Task: estimate the r²SCAN result for Hf2 Lu1 Mg1 N4 in I-4m2, #119.
Answer: shear modulus μ 173 GPa and E-modulus 414 GPa

Task: estimate the r²SCAN result for Hf3Ge in P42/n.
Answer: K$_{0}$ 130 GPa

Task: estimate the HSE06 result for Cd1 Ge2 Se1 in Pmm2, #25.
Answer: V/N 25.9 A^3/atom

Q: What does r²SCAN give for Mo1 Re2 Ti1 in I4/mmm, #139?
A: The volumetric mass density is 14.23 g/cc, the formation energy with respect to competing phases is -25 meV/atom, the cohesive energy (E$_{coh}$) is 6.68 eV/atom and the density of states at the Fermi level is 0.32 per eV per atom.

Q: What does HSE06 give for As2 Ca1 O6 in P-31m, #162?
A: The calculated energy gap is 5.71 eV.

Q: What does r²SCAN+rVV10 give for Ag1 As2 Ga1 Rb2 in Ibam, #72?
A: The K$_{0}$ is 29 GPa.

Measurements on Ge1 Mg1 Ni1 (Pnma) find a volume of 15.25 Å³/atom (293 K, diffraction).
Task: estimate the GGA-PBEsol result for Ge1 Mg1 Ni1 in P4/nmm, #129.
Answer: V/N 15.5 A^3/atom

Q: What does r²SCAN+rVV10 give for ordered Ge$_{0.5}$Si$_{0.5}$ in P3$_{1}$12, #151?
A: The shear modulus μ is 47 GPa and the E-modulus is 118 GPa.

In the lab, MgO (Fm-3m) shows a refractive index of 1.736 (visible spectrum).
Task: estimate the r²SCAN, of the electrons alone, at long wavelengths result for B4 magnesium monoxide.
Answer: linear birefringence 0.025 and optical refractive index 1.679

Task: estimate the r²SCAN result for a (100)-oriented surface of C4 Ta3 Ti1 in Pm-3m, #221.
Answer: γ$_{surf}$ 1.69 J m-2

Task: estimate the r²SCAN's bands fitted to HSE06's (with spin-orbit coupling) result for In1 S2 Sc1 in R-3m, #166 (temperature: 600, bands: hse06, carriers: holes, doping: 19).
Answer: input bandgap (HSE06+SOC) 0.82 eV

Task: estimate the r²SCAN result for Al2 Fe1 Si2 in C2/m, #12.
Answer: V/N 13.9 A^3/atom

Task: estimate the r²SCAN result for Ga4 Mg2 Sn1 in I4/mmm, #139.
Answer: shear modulus μ 21 GPa and E-modulus 56 GPa

Task: estimate the r²SCAN result for a (10-14)-oriented surface of Al1 B2 Cr1 O6 in R-3, #148.
Answer: ionization potential (IP) 6.82 eV

Q: What does r²SCAN give for Al2 Cs2 O1 Se3 in P-1, #2 (temperature: 300)?
A: The LTC in the direction of easiest heat flow at room temperature from the phonon Boltzmann equation at the r2SCAN level is 0.82 W/(m K), the isotope-pure κ$_{ph}$ at room temperature, averaged over directions (BTE, r2SCAN) is 0.42 W/(m K), the 4-phonon to total scattering rate ratio for heat-carrying modes (phonon BTE, r2SCAN, 300 K) is 19.0 %, the phonon MFP at 50% of cumulative κ$_{L}$ at room temperature from the Boltzmann transport equation with r2SCAN is 2.2 nm, the lattice thermal conductivity along the a axis at room temperature from the Boltzmann transport equation with r2SCAN is 0.29 W/(m K) and the b-axis κ$_{l}$ at room temperature obtained by solving the BTE with the r²SCAN functional is 0.29 W/(m K).

Q: What does r²SCAN give for BaBO3 in Pnma?
A: The K$_{0}$ is 55 GPa.

Task: estimate the r²SCAN result for InRhS3 in I41/amd.
Answer: formation energy per atom -0.67 eV/atom

Q: What does r²SCAN+rVV10 give for CaBeSi2 in Cmcm (no spin)?
A: The volumetric mass density is 2.60 g/cc, the cohesive energy (E$_{coh}$) is 4.23 eV/atom and the density of states at the Fermi level is 0.196 per eV per atom.

Q: What does GGA-PBEsol give for ZnSc4Ge3O4 in P-4m2?
A: The V/N is 15.3 A^3/atom.

Q: What does r²SCAN+rVV10 give for the (12-1) surface of KAl2GeAs in P21/c?
A: The γ$_{surf}$ is 0.57 J m-2.

Q: What does GGA-PBEsol give for a (40-1)-oriented surface of Na1 Te4 V2 in C2/m, #12?
A: The work function Φ is 3.87 eV.

Task: estimate the r²SCAN result for Ba1 F6 Ir1 Li1 in F-43m, #216 (remark: with a line 98% as strong at 198 cm⁻¹).
Answer: frequency of the most intense Raman mode above 50 cm⁻¹ 581 cm⁻¹

Measurements on As1 Ir1 S1 (pyrite type, Pa-3) find a density of 10.23 g/cm³ (298 K, X-ray density).
Task: estimate the r²SCAN+rVV10 result for As1 Ir1 S1 in Pca2$_{1}$, #29.
Answer: volumetric mass density 10.21 g/cc, formation energy with respect to competing phases -176 meV/atom and cohesive energy (E$_{coh}$) 5.30 eV/atom

Q: What does r²SCAN give for Rb3Ca2W2O8(AsO4) in C2/c?
A: The V/N is 17.6 A^3/atom.

Task: estimate the r²SCAN+rVV10 result for B3 F4 H12 P3 in P1, #1.
Answer: shear modulus μ 3 GPa and E-modulus 9 GPa

Q: What does Meep, on r²SCAN+rVV10 with the gap of HSE06 give for ordered Hg$_{0.5}$Cd$_{0.5}$AsP in C2, #5 (gap: HSE06, wavelength: 365, period: 100, width: 27, height: 150)?
A: The wire-grid polarizer extinction ratio at 365 nm is 46.8 dB and the WGP transmittance at 365 nm is 66 %.

Q: What does r²SCAN+rVV10 give for HoVO4 in I41/amd?
A: The volumetric mass density is 5.96 g/cc and the formation energy with respect to competing phases is -188 meV/atom.

Task: estimate the r²SCAN result for Cu2 P6 S7 Y14 in R-3m, #166.
Answer: polarization contrast in reflectance at 633 nm 7 points, average interband ε$_{2}$ from 800 to 2500 nm 8.1, average C$_{abs}$/V of a small sphere in water (λ = 700–1350 nm) 24.2 μm² per μm³ and average C$_{abs}$/V of a small sphere in water (λ = 400–700 nm) 16.3 μm² per μm³

Q: What does r²SCAN give for Zn3BeSe4 in P-43m?
A: The V/N is 21.3 A^3/atom.

Task: estimate the r²SCAN result for Ga2 Li4 Ru1 in R-3m, #166.
Answer: volumetric mass density 4.37 g/cc, formation energy with respect to competing phases 32 meV/atom, cohesive energy (E$_{coh}$) 2.86 eV/atom and density of states at the Fermi level 0.34 per eV per atom

Task: estimate the HSE06 result for La1 O6 Ta3 in P6$_{3}$22, #182.
Answer: calculated energy gap 2.11 eV

Q: What does r²SCAN give for O4 Sc2 Th1 in Cmcm, #63?
A: The formation energy per atom is -3.42 eV/atom.